Task: estimate the r2SCAN result for K2NbAsO6 in Fm-3m.
Answer: electron effective mass m* 0.34 m₀

Q: What does HSE06 give for α-BeO (+1% uniaxial strain along [11-20])?
A: The calculated direct band gap is 9.437 eV.
Experimentally, unstrained BeO (wurtzite, P63mc) has a band gap of 10.6 eV.

Q: What does mBEEF give for PdAgSn4 in P4/mmm?
A: The E_form is -0.23 eV/atom.

Q: What does mBEEF give for Cs3TaS2Po2 in Fmm2 (remark: doubtful)?
A: The harmonic mean of the directional hole effective masses is 1.439 m₀.

Task: estimate the B1WC result for Ba2LaRuO6 in R-3 (remark: not the ground state).
Answer: highest spin moment of any atom 2.102 μ_B
In the lab, Ba2LaRuO6 (P-1) shows an ordered moment of 1.96 μB (powder, for Ru, neutron diffraction).

Task: estimate the HISS+SOC result for Cd3Sb2S4Te2 in R-3m (on the lattice of Ca3Sb2S4Te2).
Answer: calculated energy band gap 1.24 eV

Task: estimate the r2SCAN result for InBiO2 in P6_3/mmc (-1.2% biaxial strain in the (11-20) plane).
Answer: atomic volume 16.6 A^3/atom

Task: estimate the mTASK result for ZnIn2SeS3 in Cm.
Answer: calculated energy band gap 2.78 eV

Task: estimate the PBEsol result for Cd2SnGeP4 in I-4 (+2.4% biaxial strain in the (100) plane).
Answer: calculated energy band gap 0.39 eV

Task: estimate the PBEsol result for Ba2AuP in Fm-3m.
Answer: single-crystal elastic constant C44 22.08 GPa, polycrystalline Poisson's ratio ν (Hill average) 0.260, longitudinal wave speed cL in a polycrystal 3.268 km s⁻¹, transverse wave speed cT in a polycrystalline solid 1.861 km s⁻¹ and elastic-constant Debye temperature TD 200.6 K

Q: What does HSE06 give for Ca2RhAgGa in Imm2?
A: The atomic volume is 22.5 A^3/atom.

Task: estimate the PBEsol result for Au2AgCoIn2 in P-4m2 (remark: not the ground state).
Answer: single-crystal elastic constant C44 28.31 GPa and highest spin moment of any atom 1.704 μ_B

Task: estimate the MS-PBEl result for ZrAu2Ga in Fm-3m (on the lattice of ZrCu2Ga) (remark: doubtful).
Answer: average electron speed at the Fermi level 8.187 10⁵ m/s

Task: estimate the PBEsol+SOC result for HfAl2Si in I-4m2.
Answer: E_form -0.42 eV/atom

Task: estimate the optB88-vdW result for GaAl2BAs4 in P3m1.
Answer: single-crystal elastic constant C44 36.69 GPa, polycrystalline Poisson's ratio ν (Hill average) 0.249, Vickers hardness HV from an empirical formula 6.450 GPa, longitudinal wave speed cL in a polycrystal 5.508 km s⁻¹, transverse wave speed cT in a polycrystalline solid 3.186 km s⁻¹ and elastic-constant Debye temperature TD 379.1 K

Q: What does PBEsol give for Na2Sc2SeTe3 in C2?
A: The E_form is -1.04 eV/atom.

Task: estimate the LDA result for CH2N4 in P1 (at 6 GPa).
Answer: frequency of the lowest Γ-point optical mode (negative values denote imaginary frequencies) 156.2 1/cm

Task: estimate the HSE06 result for Ir2AgZn3 in Cmmm.
Answer: atomic volume 14.2 A^3/atom

Task: estimate the LDA result for MnPb2 in I4/mcm (+1.5% shear strain between [110] and [001]).
Answer: density of electronic states g(E) within roughly 0.2 eV on either side of the Fermi level 0.691 states/eV per atom and highest spin moment of any atom 3.588 μ_B

Task: estimate the HSE06+D3(BJ) result for VZrPtS6 in P3m1 (on the lattice of HfZrPtS6).
Answer: net spin moment 0.11 μB per atom

Q: What does PBEsol give for NaGaBr3 in C2/m?
A: The average high-frequency dielectric constant is 3.040 and the polarization-averaged long-wavelength refractive index is 1.744.

Task: estimate the TASK result for CaBi2S4 in C2/m.
Answer: electron effective mass m* 0.40 m₀

Q: What does r2SCAN give for NiAg2Sn2 in P-6m2?
A: The density of electronic states g(E) within roughly 0.2 eV on either side of the Fermi level is 0.356 states/eV per atom.

Q: What does HSEsol give for Nb2ReZn in P4/mmm?
A: The elastic-constant Debye temperature TD is 344.4 K.